NaCl-type hafnium carbide by GGA-PBE -> ν_VRH 0.196, longitudinal sound speed in the polycrystalline material 6.234 km s⁻¹, transverse elastic wave velocity in the polycrystal 3.835 km s⁻¹, Debye temperature ΘD from the average sound velocity 540.9 K; vs observed: Poisson's ratio 0.18 (298 K), Debye temperature 552 K (NaCl type, from elastic constants)
Mn3Sb (Pm-3m) by GGA-PBEsol -> ν_VRH 0.273, longitudinal sound speed in the polycrystalline material 6.132 km s⁻¹, transverse elastic wave velocity in the polycrystal 3.426 km s⁻¹, Debye temperature ΘD from the average sound velocity 479.6 K
CdSc2O4 (Fd-3m) by GGA-PBEsol -> ν_VRH 0.335, longitudinal sound speed in the polycrystalline material 6.852 km s⁻¹, transverse elastic wave velocity in the polycrystal 3.417 km s⁻¹, Debye temperature ΘD from the average sound velocity 486.3 K
cubic strontium hafnate (Pm-3m) by GGA-PBE -> ν_VRH 0.238, longitudinal sound speed in the polycrystalline material 6.330 km s⁻¹, transverse elastic wave velocity in the polycrystal 3.713 km s⁻¹, Debye temperature ΘD from the average sound velocity 507.7 K; vs observed: SrHfO3 (orthorhombic perovskite, Pnma): longitudinal speed of sound 6118 m/s (ceramic, 298 K, 91% dense, ultrasonic pulse-echo), transverse speed of sound 3531 m/s (ceramic, 298 K, 91% dense, ultrasonic pulse-echo), Debye temperature 490 K (ceramic, from elastic constants, 91% dense, ultrasonic pulse-echo)
CaF2 (Fm-3m) by GGA-PBEsol -> ν_VRH 0.280, longitudinal sound speed in the polycrystalline material 6.639 km s⁻¹, transverse elastic wave velocity in the polycrystal 3.669 km s⁻¹, Debye temperature ΘD from the average sound velocity 511.5 K; vs observed: Poisson's ratio 0.29 (fluorite, isotropic polycrystal average), longitudinal speed of sound 6.667 km/s (fluorite, 298 K, Hill average of single-crystal constants, pulse ultrasonic), transverse speed of sound 3.67 km/s (295.5 K, Hill average of single-crystal constants), Debye temperature 474 K (fluorite, calorimetric)
YGa3 (Pm-3m) by rev-vdW-DF2 -> ν_VRH 0.264, longitudinal sound speed in the polycrystalline material 4.345 km s⁻¹, transverse elastic wave velocity in the polycrystal 2.461 km s⁻¹, Debye temperature ΘD from the average sound velocity 304.2 K
zinc blende gallium phosphide by GGA-PBE -> ν_VRH 0.225, Vickers hardness HV from an empirical formula 7.747 GPa, longitudinal sound speed in the polycrystalline material 6.010 km s⁻¹, transverse elastic wave velocity in the polycrystal 3.578 km s⁻¹, Debye temperature ΘD from the average sound velocity 428.4 K; vs observed: Poisson's ratio 0.31 (single crystal), Knoop hardness 950 kgf/mm² (zinc-blende), longitudinal speed of sound 6.32 km/s (298 K), transverse speed of sound 3.75 km/s, Debye temperature 446 K (sphalerite)
pyrite platinum diphosphide by GGA-PBEsol -> ν_VRH 0.238, longitudinal sound speed in the polycrystalline material 6.269 km s⁻¹, transverse elastic wave velocity in the polycrystal 3.677 km s⁻¹, Debye temperature ΘD from the average sound velocity 488.0 K
zinc blende scandium nitride by GGA-PBE -> ν_VRH 0.353, longitudinal sound speed in the polycrystalline material 7.724 km s⁻¹, transverse elastic wave velocity in the polycrystal 3.681 km s⁻¹, Debye temperature ΘD from the average sound velocity 504.4 K; vs observed: ScN (Fm-3m): Debye temperature 721 K
cubic perovskite BaMoO3 by r²SCAN -> ν_VRH 0.293, longitudinal sound speed in the polycrystalline material 6.715 km s⁻¹, transverse elastic wave velocity in the polycrystal 3.635 km s⁻¹, Debye temperature ΘD from the average sound velocity 510.9 K
diamond cubic Si (Fd-3m) by GGA-PBE -> ν_VRH 0.216, Vickers hardness HV from an empirical formula 9.395 GPa, longitudinal sound speed in the polycrystalline material 8.680 km s⁻¹, transverse elastic wave velocity in the polycrystal 5.223 km s⁻¹, Debye temperature ΘD from the average sound velocity 628.9 K; vs observed: Poisson's ratio 0.28 (cubic), Vickers hardness 12 GPa, longitudinal speed of sound 9.04 km/s, transverse speed of sound 5420 m/s (average value), Debye temperature 640 K
LaGe3 (Pm-3m) by LDA -> ν_VRH 0.259, longitudinal sound speed in the polycrystalline material 4.518 km s⁻¹, transverse elastic wave velocity in the polycrystal 2.575 km s⁻¹, Debye temperature ΘD from the average sound velocity 310.6 K
rock salt lead selenide (Fm-3m) by GGA-PBEsol -> ν_VRH 0.263, longitudinal sound speed in the polycrystalline material 3.362 km s⁻¹, transverse elastic wave velocity in the polycrystal 1.907 km s⁻¹, Debye temperature ΘD from the average sound velocity 207.1 K; vs observed: Poisson's ratio 0.29 (300 K, from measured sound speeds, ultrasonic pulse-echo), longitudinal speed of sound 3220 m/s (NaCl type), transverse speed of sound 1760 m/s, or 1.76 km/s (NaCl type), Debye temperature 153 K (rock salt, ceramic, calorimetric, low-temperature heat capacity)
B1 lead sulfide, initial structure: R3m by r2SCAN+rVV10 -> ν_VRH 0.269, longitudinal sound speed in the polycrystalline material 3.721 km s⁻¹, transverse elastic wave velocity in the polycrystal 2.090 km s⁻¹, Debye temperature ΘD from the average sound velocity 233.1 K; vs observed: Poisson's ratio 0.27 (295 K, Voigt-Reuss-Hill average of measured elastic constants), longitudinal speed of sound 3.77 km/s (galena, mean value for mineral), transverse speed of sound 1910 m/s (NaCl type), Debye temperature 225 K (NaCl type, calorimetric)
BaTiO3 (barium titanate) (Pm-3m), in the unit cell of PbTiO3 by GGA-PBEsol -> ν_VRH 0.245, longitudinal sound speed in the polycrystalline material 7.757 km s⁻¹, transverse elastic wave velocity in the polycrystal 4.506 km s⁻¹, Debye temperature ΘD from the average sound velocity 649.1 K; vs observed: unstrained BaTiO3 (P4mm): Poisson's ratio 0.31 (ceramic, density 5.5 g/cm3), longitudinal speed of sound 5.65 km/s (293 K, sample density 5.5 g/cm3), transverse speed of sound 3160 m/s (298 K, poled ceramic, constant D)
cubic rubidium lead bromide by GGA-PBEsol -> ν_VRH 0.333
SnZrO3 (Pm-3m) by RPBE -> ν_VRH 0.290, longitudinal sound speed in the polycrystalline material 6.483 km s⁻¹, transverse elastic wave velocity in the polycrystal 3.524 km s⁻¹, Debye temperature ΘD from the average sound velocity 476.5 K
Cs2HfI6 (Fm-3m) by GGA-PBEsol -> ν_VRH 0.266, longitudinal sound speed in the polycrystalline material 1.903 km s⁻¹, transverse elastic wave velocity in the polycrystal 1.074 km s⁻¹, Debye temperature ΘD from the average sound velocity 102.0 K
α-quartz GeO2 (P3221) by GGA-PBEsol (remark: doubtful) -> ν_VRH 0.227; vs observed: GeO2 (amorphous): Poisson's ratio 0.192
ZrSiO4 (zirconium silicate) (F-43m) by GGA-PBEsol -> ν_VRH 0.412, longitudinal sound speed in the polycrystalline material 7.859 km s⁻¹, transverse elastic wave velocity in the polycrystal 3.034 km s⁻¹, Debye temperature ΘD from the average sound velocity 358.3 K; vs observed: ZrSiO4 (phase not stated): Poisson's ratio 0.25 (298 K); ZrSiO4 (zircon, I41/amd): transverse speed of sound 4.828 km/s (single crystal, 298 K, Hill average from single-crystal elastic constants, ultrasonic pulse); ZrSiO4 (zircon, metamict): longitudinal speed of sound 8.308 km/s (single crystal, 298 K, metamict (radiation-damaged), Hill average from single-crystal elastic constants, ultrasonic pulse), Debye temperature 607.5 K (single crystal, 298 K, from elastic constants, metamict (radiation-damaged), another sample, Hill average, ultrasonic pulse)